Simulation summary

YSc2InN4 (No. 123) by mBJ => computed E_g^dir 1.585 eV
AuAlSnS4 (I-4) by HISS (remark: without LO-TO splitting) => highest Γ-point phonon frequency 458 1/cm
LiAlO2 (P3m1) by DFT-PBEsol (remark: without LO-TO splitting) => highest Γ-point phonon frequency 712 1/cm
In3GaSb2As6 (No. 156), at the lattice parameters of In3GaAl2As6 by r2SCAN+D4 => mean density of states in a window of roughly ±0.4 eV centred on E_F 0.269 states/eV per atom
Ti6N (No. 162) by DFT (r2SCAN) => bulk resistivity at room temperature 98.4 μΩ·cm
WPd3Cu2 (No. 123) by rVV10 => mean atomic volume 14.6 Å3/atom
Ti6Cd2Cu (No. 69), +2.25% [010] uniaxial strain, lateral dimensions fixed by DFT (r2SCAN) => lowest zone-centre optic mode frequency (negative when imaginary) 79.32 1/cm
Ga7P2Bi3Sb2 (No. 160) by PET-MAD-S 1.6 (machine-learned potential) => mean atomic volume 27.6 Å3/atom
LaCuSn (No. 216) by PET-OMAD-S (machine-learned potential) => formation energy per atom -0.64 eV atom⁻¹
CaRhAl (No. 189) by DFT-PBEsol => bulk resistivity at room temperature 25.3 μΩ·cm
CrNi4 (I4/m) by MACE-MPA-0 (machine-learned potential) => shear modulus (VRH average) 99.92 GPa, VRH-averaged elastic modulus E 257.8 GPa, elastic stiffness constant C11 312.2 GPa, elastic stiffness constant C12 134.3 GPa, elastic stiffness constant C13 165.5 GPa, elastic stiffness constant C33 285.3 GPa
brownmillerite-type Sr2In2O5, (100) in-plane biaxial strain of -1.2% by DFT-PBEsol => lowest zone-centre optic mode frequency (negative when imaginary) 57.79 1/cm
Ti6Li2ZnSn3 (C2/m) by DFT-PBEsol => formation energy per atom -0.25 eV atom⁻¹
HgMg2SSe2 (P3m1) by PET-MAD-S 1.6 (machine-learned potential) => shear modulus (VRH average) 17.06 GPa, VRH-averaged elastic modulus E 45.95 GPa, elastic stiffness constant C11 76.76 GPa, elastic stiffness constant C12 38.91 GPa, elastic stiffness constant C13 33.57 GPa, elastic stiffness constant C33 84.75 GPa
MgCdZnTe3 (P63mc) by N12-SX => computed energy gap 1.89 eV
Nb4TiMo (No. 164) by DFT (r2SCAN) => bulk resistivity at room temperature 34.9 μΩ·cm
Ga2Al4P3Sb3 (No. 115) by SOGGA => electron band mass 0.13 m0
MnCo4Ga3 (R-3m), -3.6% biaxial strain in the (0001) plane, other dimensions held by DFT (LDA) => computed energy gap 0.00 eV
MgBi2S6 (No. 12) by DFT (r2SCAN) (remark: doubtful) => harmonic average of the effective mass of holes over crystal directions 1.579 m0
Hf3MoGa2 (P2/m) by optB88-vdW => mean density of states in a window of roughly ±0.4 eV centred on E_F 0.426 states/eV per atom
HfZrSe2Te2 (P-3m1), +1% biaxial strain in the (0001) plane by r2SCAN+D3(BJ) => computed energy gap 0.00 eV
GaBAs2 (No. 160), under an applied pressure of 2.5 GPa by MACE-MPA-0 (machine-learned potential) (remark: without LO-TO splitting) => highest Γ-point phonon frequency 395 1/cm
fcc palladium by DFT-PBEsol => electron-phonon interaction constant lambda 0.328, electronic mean free path ℓ at 300 K 7.691 nm
BeMg3S3Se (No. 160) by DFT (r2SCAN) (remark: without LO-TO splitting) => highest Γ-point phonon frequency 603 1/cm
SrNbNO2 (No. 108), +0.5% uniaxial strain parallel to [110] by r2SCAN+rVV10 => mean atomic volume 13.3 Å3/atom
CaVZnF6 (No. 149), (0001) in-plane biaxial strain of +3.6% by DFT (r2SCAN) => lowest zone-centre optic mode frequency (negative when imaginary) 106.1 1/cm
SrPd2GaP (I4mm) by hybrid DFT (HSE06) => computed energy gap 0.00 eV
Ag2ZnGeTe2Se2 (No. 1) by B3LYP => computed energy gap 1.28 eV
Ga4Se7S (P1) by DFT-PBEsol => mean atomic volume 23.9 Å3/atom
K2NaIrH6 (No. 225), (110) in-plane biaxial strain of +0.8% by PET-MAD-S 1.6 (machine-learned potential) => mean atomic volume 13.2 Å3/atom
antifluorite sodium selenide by DFT (LDA) => mean atomic volume 24.5 Å3/atom; vs experiment: volume = 26.31 Å³/atom (diffraction)
YPb2SbO6 (No. 12) by DFT-PBEsol => lowest zone-centre optic mode frequency (negative when imaginary) -29.56 1/cm, ε_∞ (isotropic average) 5.897, direction-averaged n(0) 2.428